Calculated properties

* CuCoCr$_{2}$Te$_{6}$ in Pmm2: r2SCAN+rVV10 average volume per atom 24.5 Å³ per atom
* Rb2(NH2)Cl in Pnma: r2SCAN+rVV10 total magnetic moment per atom 0.00 μB/atom
* FeAuTe$_{2}$ in I$\bar{4}$2d: r2SCAN+rVV10 (remark: the magnetic order is undecided) maximum on-site magnetic moment 3.35 μ_B, saturation magnetization 0.00 T
* VCrAl$_{4}$ in C2: DFT (r2SCAN) total magnetic moment per atom 0.00 μB/atom
* Zr$_{4}$TaNbN$_{6}$ in P$\bar{6}$m2: DFT (r2SCAN) E$_{form}$ -1.69 eV per atom
* Gd$_{3}$Nb$_{4}$O$_{3}$ in C2/m: DFT (r2SCAN) average volume per atom 17.2 Å³ per atom
* SrC$_{2}$ in R$\bar{3}$m: DFT (r2SCAN) average volume per atom 16.5 Å³ per atom; vs experiment: SrC2 (I4/mmm): volume = 19.09 Å³/atom (diffraction)
* stishovite (SiO$_{2}$) in P4$_{2}$/mnm, (100) surface plane: DFT (r2SCAN) E$_{surf}$ 1.34 J/m^2; vs experiment: SiO2 (amorphous): mean surface energy = 0.26 J/m² (296 K, total surface energy (enthalpy), heat of solution)
* Sc$_{2}$Si in I4/mcm: DFT (r2SCAN) average volume per atom 20.3 Å³ per atom
* B6P in R-3m: hybrid DFT (HSE06) calculated E$_{gap}$ 3.22 eV; vs experiment: band gap = 3.4 eV (rhombohedral, 298 K, indirect)
* NaSr$_{7}$Ti$_{4}$V$_{4}$N$_{16}$ in Cm: DFT (r2SCAN) maximum on-site magnetic moment 0.60 μ_B, saturation magnetization 0.00 T, Fermi-level spin polarization magnitude 0.00 %
* Sc$_{2}$GeS$_{5}$ in P2$_{1}$/c: r2SCAN+rVV10 average volume per atom 22.0 Å³ per atom
* AlB2-type CrB$_{2}$ in P6/mmm: DFT (PBEsol) average volume per atom 7.5 Å³ per atom; vs experiment: volume = 7.82 Å³/atom (diffraction)
* Ca$_{2}$NiN$_{2}$ in I4/mmm: DFT (r2SCAN) D$_{calc}$ 3.63 g/cm³, atomisation energy per atom 4.53 eV per atom
* Cu$_{3}$(BO$_{3}$)$_{2}$ in P$\bar{6}$2m: r2SCAN+U calculated E$_{gap}$ 1.57 eV; vs experiment: Cu3(BO3)2 (P-1): band gap = 2.16 eV
* RbSnSb in P6$_{3}$mc: DFT (r2SCAN) calculated smallest direct gap 0.51 eV
* CaSiAs$_{2}$S$_{6}$ in P2$_{1}$: DFT (r2SCAN) total magnetic moment per atom 0.00 μB/atom
* BaCuRuO$_{5}$ in P4$_{2}$/mmc: DFT (r2SCAN) (remark: not an altermagnet) current spin polarization along the optimal direction 0.00 %, maximum altermagnetic splitting ΔE$_{max}$ 0.00 eV, average AM spin splitting 0.000 eV
* CrSi in P2$_{1}$3: DFT (r2SCAN) average volume per atom 12.3 Å³ per atom; vs experiment: volume = 12.33 Å³/atom (diffraction)
* Ra$_{6}$Bi$_{2}$O$_{11}$ in C2/c: hybrid DFT (HSE06) calculated smallest direct gap 2.91 eV
* YCo3Si in P4/nmm: DFT (r2SCAN) total magnetic moment per atom 1.13 μB/atom
* Ni2Ga2O5 in P4/mmm: r2SCAN+U D$_{calc}$ 4.92 g/cm³, decomposition energy (negative if stable) 402 meV atom⁻¹, density of states at the Fermi level 0.10 per eV per atom
* Sc$_{3}$Ru$_{4}$Zn$_{5}$ in P$\bar{3}$m1, (0001) surface plane: DFT (r2SCAN) electron work function 3.39 eV
* AlNb$_{2}$O$_{6}$ in P4$_{2}$/mnm: DFT (r2SCAN) maximum on-site magnetic moment 0.22 μ_B, saturation magnetization 0.00 T, E(lowest non-FM order) − E(FM) -5 meV per magnetic atom